First-principles data

Nb4S3Se5 [P3m1], -1.2% uniaxial strain along [1-100]; HSE06+D3(BJ); volume: 19.6 Å³/atom
MgYAlGe2 [#156]; DFT-LDA; volume: 20.9 Å³/atom
Os4Si3Ge [R3]; PET-OMAD-S (machine-learned potential); volume: 13.6 Å³/atom
SiGe [#187], 3 GPa; r2SCAN meta-GGA; volume: 20.6 Å³/atom
Sn3Si6C [#44]; vdW-DF2; volume: 24.3 Å³/atom
KGaSe2 [I4/mcm]; HSE06 hybrid DFT; volume: 26.8 Å³/atom
CaWO4 [#88], biaxially strained by -0.75% in the (001) plane; DFT (PBEsol); volume: 12.7 Å³/atom; vs expt.: unstrained CaWO4 (I41/a): volume 13.02 Å³/atom (298 K, diffraction)
Ba4SeTe3 [#65], biaxially strained by +1.6% in the (001) plane; r2SCAN meta-GGA; volume: 43.0 Å³/atom
CsZnTlCl4 [#107]; r2SCAN meta-GGA; volume: 29.9 Å³/atom
NbCu [#10]; r2SCAN meta-GGA; volume: 14.8 Å³/atom
Ca2HgO2Cl2 [#12]; MACE-MPA-0+D3(BJ) (machine-learned potential); volume: 20.7 Å³/atom
GeSiC [#156], uniaxial strain ∥ [0001]: -3%; HSE06 hybrid DFT; volume: 13.8 Å³/atom